Calculated properties

1. Cs16Ni7MnF48 (Fm-3m): r²SCAN+U density 4.12 g cm⁻³, energy above the lowest-energy combination of other phases 0 meV atom⁻¹
2. monoclinic MgSiO3 (Cc): DFT-r2SCAN formation energy per atom -2.9 eV/atom; vs measured: MgSiO3 (phase not stated): formation enthalpy = -370.2 kcal/mol (298 K)
3. cubic VHfF6 (Fm-3m): DFT-r2SCAN bulk modulus B_0 84 GPa
4. tetragonal Cr2V3TaB4 (I4/m): DFT-r2SCAN density 8.03 g cm⁻³, energy above the lowest-energy combination of other phases 44 meV atom⁻¹, cohesive energy 6.06 eV/atom, density of states at the Fermi level 0.28 per eV per atom
5. BaNi2As2 (C2/m), no spin: DFT-r2SCAN calculated band gap 0.0 eV; vs measured: BaNi2As2 (C2/m): band gap = 0 eV (a metal, no gap)
6. orthorhombic CuPdMg (Amm2): DFT-r2SCAN density 7.53 g cm⁻³, energy above the lowest-energy combination of other phases 18 meV atom⁻¹, cohesive energy 3.69 eV/atom, density of states at the Fermi level 0.27 per eV per atom
7. orthorhombic GaAg2BO4 (Pmn21): DFT-r2SCAN formation energy per atom -1.5 eV/atom
8. GeMo2N4 (Pmn21): DFT-r2SCAN formation energy per atom -0.4 eV/atom
9. Sb4Se3 (R-3m), (10-17) surface: r²SCAN+rVV10 E_surf 0.5 J m⁻²
10. cubic MnRe2V (Fm-3m): DFT-r2SCAN bulk modulus B_0 261 GPa
11. orthorhombic Li2GeIrO6 (P2221): DFT-HSE06 calculated band gap 1.9 eV
12. monoclinic Nb5B3 (P2/m): DFT-r2SCAN formation energy per atom -0.6 eV/atom
13. rock-salt NbC: DFT-r2SCAN formation energy per atom -0.6 eV/atom; vs measured: formation enthalpy = -139.8 kJ/mol (NaCl type)
14. monoclinic Rh2ZnO5 (Cc): DFT-r2SCAN formation energy per atom -1.0 eV/atom
15. tetragonal Fe6SrSb (P4/nmm): DFT-r2SCAN formation energy per atom 0.0 eV/atom
16. rhombohedral Sn3Au2S4(01-12) slab (R-3m): r²SCAN+rVV10 (remark: perhaps lowered by a distortion) E_surf 0.2 J m⁻²
17. monoclinic Al8GdSr3O16 (P21): DFT-r2SCAN bulk modulus B_0 95 GPa
18. monoclinic ScBaF (C2/c): DFT-r2SCAN formation energy per atom -2.0 eV/atom
19. monoclinic Cu2O6Se (P2/c): r²SCAN+rVV10 mean atomic volume 12 Å3/atom
20. MnF3 (R-3), (01-15) surface: r²SCAN+U (remark: perhaps lowered by a distortion) E_surf 0.6 J m⁻²
21. AlTe2I (I212121): DFT-r2SCAN shear elastic modulus 7 GPa, Young's modulus (Y) 16 GPa
22. orthorhombic TeF2 (Pnn2): r²SCAN+rVV10 magnetization M 0.0 μB per atom
23. cubic SnFeV6 (Pm-3): DFT-r2SCAN mean atomic volume 14 Å3/atom
24. monoclinic NbScSe4 (P2): r²SCAN+rVV10 magnetization M 0.0 μB per atom